DFT results

Compound	Space group	Functional	Energy of formation [eV per atom]	experiment
orthorhombic MnFeO₃	No. 62	r2SCAN meta-GGA	-1.85	-
tetragonal NaLi₄F₅	No. 87	HSE06 hybrid DFT	-2.98	-
orthorhombic germanium(II) telluride (GeTe)	No. 62	optB88-vdW	-0.09	GeTe (R3m): formation enthalpy = -49.6 kJ/mol, or -0.257 eV per atom (at 298 K)
tetragonal TiV₈	No. 139	DFT (PBE)	0.03	-
hexagonal Ta₃Mn₃BeSi₂	No. 189	r2SCAN meta-GGA	-0.44	-
MgIrO3	R-3	r2SCAN+rVV10	-1.65	-
tetragonal BaSr₃Nb₂Mo₂O₁₂	No. 81	r2SCAN meta-GGA	-2.91	-
tetragonal Cr₂SiO₆	No. 136	r2SCAN meta-GGA	-2.38	-
monoclinic USb₂O₆	No. 12	r2SCAN meta-GGA	-2.25	-
infinite-layer SrCuO₂	-	r2SCAN meta-GGA	-1.93	-
monoclinic dibismuth triselenide (Bi₂Se₃)	No. 11	HSE06+D3	-0.38	Bi2Se3 (R-3m): formation enthalpy = -139.6 kJ/mol (powder, 298 K, EMF of concentration cells)
InZr2F9	P321	DFT (PBE)	-3.38	-